2H-MoTe₂
functional: r²SCAN+rVV10
remark: without LO-TO splitting
highest-frequency Γ mode without LO–TO splitting: 293 cm-1
experiment: highest zone-centre phonon 290 cm⁻¹ (micro-Raman)

Ba2LaS3 [P-3m1]
functional: DFT-r2SCAN
remark: without LO-TO splitting
highest-frequency Γ mode without LO–TO splitting: 234 cm-1

RbLiZnS₂ [I4̄m2, #119]
functional: DFT-PBEsol
remark: without LO-TO splitting
highest-frequency Γ mode without LO–TO splitting: 426 cm-1

SrBaO4 [C2/m]
functional: DFT-PBEsol
remark: without LO-TO splitting
highest-frequency Γ mode without LO–TO splitting: 921 cm-1

NaLiAu₂F₈ [C2/m, #12]
functional: WC
remark: without LO-TO splitting
highest-frequency Γ mode without LO–TO splitting: 584 cm-1

orthorhombic LaScO3 [Pnma], +1.6% biaxial strain in the (001) plane, other dimensions held
functional: DFT-PBEsol
remark: without LO-TO splitting
highest-frequency Γ mode without LO–TO splitting: 627 cm-1

Ba₂HfPtO₆ [Fm3̄m, #225]
functional: PET-OMat-S (machine-learned potential)
remark: without LO-TO splitting
highest-frequency Γ mode without LO–TO splitting: 748 cm-1

CsGaSbH [P3m1, #156]
functional: SevenNet-l3i5+D3(BJ) (machine-learned potential)
remark: without LO-TO splitting
highest-frequency Γ mode without LO–TO splitting: 1366 cm-1

SrMo₂Si₂C [P4/mmm, #123]
functional: DFT-HSE06
remark: without LO-TO splitting
highest-frequency Γ mode without LO–TO splitting: 546 cm-1

MgZn₂WO₆ [R3, #146]
functional: DFT-HSE06
remark: without LO-TO splitting
highest-frequency Γ mode without LO–TO splitting: 851 cm-1

Ag₂CdSnSTe₃ [Cm, #8]
functional: vdW-DF2
remark: without LO-TO splitting
highest-frequency Γ mode without LO–TO splitting: 242 cm-1

Ni3Pd [Pm-3m], on the lattice of Ni3Fe
functional: DFT-r2SCAN
remark: without LO-TO splitting
highest-frequency Γ mode without LO–TO splitting: 323 cm-1

HfGeSe₄ [I4₁/a, #88], uniaxial strain ε = +1.2% along [100]
functional: DFT-PBEsol
remark: without LO-TO splitting
highest-frequency Γ mode without LO–TO splitting: 246 cm-1

ScTiCuGa [P4mm, #99]
functional: DFT-PBEsol
remark: without LO-TO splitting
highest-frequency Γ mode without LO–TO splitting: 249 cm-1

Hf₂WTiSi₄ [Pmm2, #25]
functional: MACE-MPA-0 (machine-learned potential)
remark: doubtful: it relaxed to a cell whose proportions differ from the given one's by over 8%; without LO-TO splitting
highest-frequency Γ mode without LO–TO splitting: 328 cm-1

PtNi₂Cu₃ [P6̄m2, #187]
functional: DFT (LDA)
remark: without LO-TO splitting
highest-frequency Γ mode without LO–TO splitting: 301 cm-1

MgAgNiAl [F-43m]
functional: DFT-HSE06
remark: without LO-TO splitting
highest-frequency Γ mode without LO–TO splitting: 288 cm-1

BaYAu₂ [P4/mmm, #123]
functional: DFT-HSE06
remark: without LO-TO splitting
highest-frequency Γ mode without LO–TO splitting: 137 cm-1

W₅Mo₄ [I4/mmm, #139], -3% equibiaxial strain in (100), other strain components zero
functional: EAM (force field)
remark: without LO-TO splitting
highest-frequency Γ mode without LO–TO splitting: 276 cm-1

Sn₂O₃ [C2/m, #12], (001) biaxial strain, ε = -2%
functional: MACE-MPA-0+D3(BJ) (machine-learned potential)
remark: without LO-TO splitting
highest-frequency Γ mode without LO–TO splitting: 572 cm-1

SrCaO2 [P4/mmm]
functional: vdW-DF-cx
remark: without LO-TO splitting
highest-frequency Γ mode without LO–TO splitting: 384 cm-1

MoP₂ [Cmc2₁, #36], +2% equibiaxial strain in (100), other strain components zero
functional: PET-MAD-S 1.6 (machine-learned potential)
remark: without LO-TO splitting
highest-frequency Γ mode without LO–TO splitting: 458 cm-1

In₂P₂S₂Te₅Se [P1, #1], uniaxial strain ε = +1% along [010]
functional: DFT-r2SCAN
remark: without LO-TO splitting
highest-frequency Γ mode without LO–TO splitting: 518 cm-1

RbIrF₆ [R3̄m, #166]
functional: SevenNet-0 (machine-learned potential)
remark: without LO-TO splitting
highest-frequency Γ mode without LO–TO splitting: 598 cm-1